Simulation summary

1. Ni<sub>4</sub>MnO<sub>5</sub> (I4/m): r²SCAN+U max. atomic moment 4.15 μB, saturation magnetisation μ_0M_s 0.00 T, min(E<sub>non</sub>-FM) − E<sub>FM</sub> -93 meV per magnetic atom
2. Y<sub>2</sub>AsSe (R-3m), spin-orbit: if heavy: DFT-r2SCAN phonon-limited resistivity at room temperature along the most conductive direction (r2SCAN, with any spin-orbit correction) 17.46 uOhm cm, maximum-to-minimum directional resistivity ratio from r2SCAN with any spin-orbit coupling correction 1.15, r2SCAN Ziman electron-phonon resistivity at 77 K, SOC-corrected where applicable 2.82 uOhm cm, phonon-limited TCR at room temperature (r2SCAN, including any SOC correction) 0.360 % per K, τ<sub>Drude</sub> (300 K, r2SCAN, SOC-corrected where applicable) 11.5 fs, plasma energy ħω_p calculated with r2SCAN, including any SOC shift 4.83 eV
3. MgInSbTe (R3m): r²SCAN+rVV10 net magnetic moment μ 0.0 μB/atom
4. MgS (P6<sub>3</sub>mc): DFT-r2SCAN V/N 23 Å3/atom; vs measured: MgS (Fm-3m): volume = 17.61 Å³/atom (diffraction)
5. LiNiGa<sub>2</sub> (P4/mmm): r²SCAN+rVV10, for the best-conducting or the mean polarisation (remark: above a zero of ε1 at 1.32 eV that is too damped to count) energy ħω_pl of the lowest plasma resonance (highest-conductivity or mean polarisation) 15.08 eV
6. Ga<sub>3</sub>AlN<sub>4</sub> (I-42m): Boltzmann equation in the hybrid HSE06 relative weight of the Wigner coherence term in κ<sub>lat</sub> at room temperature (BTE with the HSE06 hybrid functional) 0.14 %, highest-to-lowest directional ratio of lattice thermal conductivity κ<sub>l</sub> at room temperature obtained by solving the BTE with HSE06 1.02, smallest principal value of the HSE06 BTE lattice thermal conductivity tensor at room temperature 120.81 W/m·K, HSE06-BTE average phonon linewidth normalized by frequency at room temperature 0.33 %, orientation-averaged phonon thermal conductivity at room temperature calculated with the HSE06 hybrid functional 122.3 W/m·K
7. BaLa<sub>4</sub>Si<sub>3</sub>O<sub>13</sub> (P2<sub>1</sub>/m): DFT-r2SCAN B<sub>0</sub> 111 GPa
8. GaP<sub>3</sub>N<sub>6</sub> (I-42d): DFT-r2SCAN V/N 11 Å3/atom
9. Fe<sub>2</sub>Co(110) (I4/mmm): DFT-r2SCAN surface energy σ 2.7 J/m²
10. Pt<sub>2</sub>TiO<sub>6</sub> (Pnn2): DFT-r2SCAN net magnetic moment μ 0.0 μB/atom
11. La<sub>4</sub>Bi<sub>2</sub>O<sub>9</sub> (P1): DFT-HSE06 net magnetic moment μ 0.0 μB/atom
12. Cs<sub>2</sub>FeO<sub>4</sub> (Pnma): r²SCAN+U heat of formation -1.4 eV atom⁻¹